Simulation summary

PBE0 run on Ba3GeS5 (No. 62) finished: computed VBM–CBM gap = 3.94 eV [experimental value: band gap 3.0 eV (orthorhombic, single crystal)]
MS2 run on CrSb2 (chromium antimonide) (No. 58) finished: computed VBM–CBM gap = 0.00 eV [experimental value: band gap 0.07 eV (marcasite)]
rVV10 run on RbPSe6 (Pca21) finished: computed VBM–CBM gap = 1.48 eV
revTPSS run on β-UO3 finished: computed VBM–CBM gap = 1.52 eV [experimental value: band gap 2.17 eV (experimental value quoted from Idriss)]
an optimally tuned hybrid with spin-orbit coupling run on Na3Sn2ClF6 (No. 167), r²SCAN-relaxed geometry finished: computed VBM–CBM gap = 5.83 eV [experimental value: band gap 3.88 eV (UV-vis-NIR diffuse reflectance)]
HSE06 run on cubic Rb2TeBr6, lattice parameters and atomic positions from r2SCAN+rVV10 finished: computed VBM–CBM gap = 2.41 eV [experimental value: band gap 2.19 eV (experimental optical value tabulated in a review)]
PBEsol run on CsSmCdSe3 (cesium samarium cadmium selenide) (No. 63) (remark: 4f levels left out) finished: computed VBM–CBM gap = 2.00 eV [experimental value: band gap 2.47 eV (single crystal, (010) face)]
HSE06+D3 run on alpha-MoO3 (remark: D3 may have made this false) finished: computed VBM–CBM gap = 3.43 eV [experimental value: optical gap 3.05 eV (direct edge, optical spectra)]